Crystal  Space group  System  Functional  Remark  Mean atomic volume [Å3/atom]  observed
tetragonal V-Pt-Zn compound V₂Pt₃Zn  P4/mmm  -  GGA-PBEsol  -  13.8  -
Pb2SrCaTe4  P2/m  -  HSE  -  35.1  -
monoclinic In₂Ga₂ZnCuO₈  Pm  -2% uniaxial strain parallel to [010]  GGA-PBEsol  -  11.6  -
YScGa2N4  R3m  -  r²SCAN  -  11.2  -
orthorhombic Ta-Nb-Hg compound Ta₂Nb₃Hg  Cmmm  -  GGA-PBEsol  -  17.8  -
hexagonal Mn₄C₂PSe  P6̄m2  -  HSE  doubtful  13.5  -
orthorhombic Ge₃SeTe₂  Pmmn  +2.4% uniaxial strain parallel to [100]  PET-OMat-S (machine-learned potential)  -  26.8  -
Sn3Pb2Si3  P3m1  at 2 GPa  PBEsol+D3  -  29.2  -
tetragonal copper chromium sulfide (CuCr₂S₄)  I4₁/amd  biaxially strained by -1% in the (001) plane  GGA-PBEsol  -  16.1  unstrained CuCr2S4 (Fd-3m): volume = 16.88 Å³/atom (diffraction)
orthorhombic scandium bismuth selenide (Sc₂BiSe)  Pmmn  -  GGA-PBEsol  -  22.8  -
orthorhombic IrCr₂SbO₈  Cmmm  -0.75% uniaxial strain parallel to [001]  r²SCAN  doubtful  10.5  -
tetragonal Ba-Mg-Pb compound BaMgPb  P4/nmm  -  HISS  -  34.0  -
HfSi  P63/mmc  -  DFT-LDA  -  22.7  HfSi (Pnma): volume = 16.97 Å³/atom (diffraction)
tetragonal Hf-Co-Al compound HfCo₂Al₅  I4/mmm  -  N12  -  14.0  -
orthorhombic Nb-Mo-Co compound Nb₆MoCo₅  Immm  -  r²SCAN  -  15.0  -
orthorhombic Nb-Co compound Nb₁₅Co  Cmmm  +0.8% uniaxial strain parallel to [010]  r²SCAN  -  17.5  -
Zn2Cd2SeTe3  Amm2  -  r²SCAN  -  30.2  -
rhombohedral nickel copper antimonide (Ni₅CuSb₂)  R3m  R3m site ordering, fraction of unlike pairs = 75%  MACE-MPA-0 (machine-learned potential)  -  13.4  -
orthorhombic Rh-Ni-Pt-Al compound RhNiPt₂Al₄  Imm2  -1.6% uniaxial strain parallel to [010]  GGA-PBEsol  -  13.4  -
monoclinic CaTiGeO₅  C2/c  -  GGA-PBEsol  -  12.0  -
triclinic aluminum indium selenide (AlIn₂Se₃)  P1  +2.4% uniaxial strain parallel to [010]  rev-vdW-DF2  -  28.5  -
tetragonal BaCuSeF  P4/nmm  -  PET-OMAD-S (machine-learned potential)  -  19.7  -
Nb3WFe2  P4/mmm  spins ferromagnetic  r²SCAN  -  15.5  -
trigonal Ta₂CrGe₃C₆  P3m1  -  MACE-MPA-0 (machine-learned potential)  -  12.6  -